Hf-Zn-Al compound HfZnAl₄ (space group Cmmm) | DFT-r2SCAN | volume: 16.4 Å³/atom
La-Co-Cu compound LaCo₂Cu (space group Pmmn) | DFT-r2SCAN | volume: 18.2 Å³/atom
AgFeZr₂F₁₁ (silver iron zirconium fluoride) (space group C2/m) | r2SCAN+U | volume: 15.0 Å³/atom
Dy1 N2 Pa1 Se1 (space group I4mm) | DFT-r2SCAN | volume: 18.3 Å³/atom
SrCuCr2O8 (space group P-1) | DFT-r2SCAN | volume: 12.4 Å³/atom
Co₂NiAlC (cobalt nickel aluminum carbide) (space group P4/mmm) | DFT-r2SCAN | volume: 10.3 Å³/atom
Br6 Ge1 Na2 Sn1 (space group R3) | r2SCAN+rVV10 | volume: 32.0 Å³/atom
NiTc₂O₈ (nickel technetium oxide) (space group C2/m) | r2SCAN+U+rVV10 | volume: 14.8 Å³/atom
C3 N2 Ti8 (space group C2/m) | DFT-r2SCAN | volume: 12.0 Å³/atom
MgRh2Ga (space group P4/mmm) | DFT-r2SCAN | volume: 14.1 Å³/atom
In-Sn-Bi compound InSn₂Bi (space group Fm3̄m) | r2SCAN+rVV10 | volume: 27.7 Å³/atom
C₅H₉CuNO₅ (space group P1̄) | r2SCAN+rVV10 | volume: 9.1 Å³/atom; vs experiment: volume 9.99 Å³/atom (diffraction)
Br1 Cl3 Cs4 (space group Cmmm) | r2SCAN+rVV10 | volume: 42.9 Å³/atom
HfRu5Al4 (space group P4/mmm) | DFT-r2SCAN | volume: 14.0 Å³/atom
TiCrGe (titanium chromium germanide) (space group P6̄2m) | DFT-r2SCAN | volume: 15.1 Å³/atom
C₈H₄N₁₆O₂ (space group P2₁/c) | r2SCAN+rVV10 | volume: 10.9 Å³/atom